Within LDA, Ga₂NiLa [No. 65] (external pressure of 3 GPa) is found to have a N(E) within ~0.2 eV of EF of 0.699 states/eV per atom.
Within PBEsol, Hg3S2Se [P3m1] (at 3 GPa) is found to have a Voigt–Reuss–Hill shear modulus of 12.10 GPa, a modulus of elasticity (Hill average) of 34.34 GPa, an elastic stiffness c11 of 92.77 GPa, an elastic stiffness c12 of 62.64 GPa, an elastic stiffness c13 of 57.70 GPa and an elastic stiffness c33 of 99.09 GPa.
Within PW91, HfTiSi2 [Cmmm] (remark: doubtful) is found to have a mean magnitude of the group velocity on the Fermi surface of 3.899 10⁵ m/s.
Hg₄K₃CsSb₄ [No. 10] (uniaxial [100] strain of +3%) was studied in PBE, where its a-axis lattice constant equals 8.767 Å, its cell length b equals 4.835 Å, its lattice parameter c equals 10.89 Å, its crystallographic density Dx equals 5.537 g cm⁻³, its average distance from each atom to its closest neighbor equals 3.192 Å and its shortest Hg nearest-neighbour distance equals 2.839 Å.
Mo₂CrVN₄ [No. 164] (-2.4% (0001) biaxial strain) was studied in SevenNet-0 (machine-learned potential), where its energy relative to the unstrained structure equals 27.36 meV atom⁻¹ and its half-trace of the in-plane stress tensor (compression negative) equals -20.61 GPa.
GaTe [No. 186] was studied in PET-MAD-S 1.6+D3(BJ) (machine-learned potential), where its V/N equals 30.2 A^3/atom. In experiments on GaTe (C2/m), the volume is 29.94 Å³/atom (diffraction).
Within r2SCAN, Pb₅C₄Ge [No. 156] is found to have a N(E) within ~0.2 eV of EF of 0.221 states/eV per atom.
Within PBE+D3, Pb₃MgSe₂Te₂ [No. 156] (remark: doubtful: it includes the strain energy of another functional's geometry) is found to have a formation enthalpy of -0.47 eV atom⁻¹.
Within PET-OMat-S (machine-learned potential), MoTiNbN₃ [No. 38] (-1.6% (001) biaxial strain) is found to have a V/N of 10.1 A^3/atom.
Sn₅Si₇ [No. 156] was studied in MACE-MPA-0 (machine-learned potential), where its formation enthalpy equals 0.14 eV atom⁻¹.
NaCl-type NbC (cell parameters taken from NbN) was studied in SevenNet-l3i5 (machine-learned potential), where its Voigt–Reuss–Hill shear modulus equals 182.9 GPa, its modulus of elasticity (Hill average) equals 466.7 GPa, its elastic stiffness c11 equals 763.4 GPa, its elastic stiffness c12 equals 139.3 GPa, its elastic stiffness c44 equals 125.9 GPa and its Poisson's ratio (Voigt–Reuss–Hill average) equals 0.276. In experiments on unstrained NbC (B1, Fm-3m), the shear modulus is 188 GPa (300 K). In experiments on unstrained NbC (Fm-3m), the Young's modulus is 429 GPa (polycrystal, 300 K, nanoindentation) and the Poisson's ratio is 0.229. In experiments on unstrained NbC (rock salt, Fm-3m), the C11 is 620 GPa (single crystal), the C12 is 200 GPa (single crystal) and the C44 is 150 GPa (single crystal).
Within PBEsol, scheelite-type VLuO₄ [No. 88] (remark: without LO-TO splitting) is found to have a highest phonon wavenumber at q = 0 (without LO–TO splitting) of 825 cm⁻¹. As measured, VLuO4 (I41/a) has a highest zone-centre phonon of 830 cm⁻¹ (Raman).